formula & symmetry & method & computed electronic band gap [eV] & lab value \\
\hline
rhombohedral HgK$_4$Sb$_2$ & R$\bar{3}$m & DD-r2SCANH & 1.94 & - \\
alpha-P$_2$Zn & P4$_3$2$_1$2 & HISS & 2.48 & band gap 2.22 eV (4.2 K, indirect absorption edge) \\
orthorhombic FIO$_2$Tl$_2$ & Pmm2 & rVV10 & 0.00 & - \\
ReWSe3Te & P3m1 & optB88-vdW & 0.00 & - \\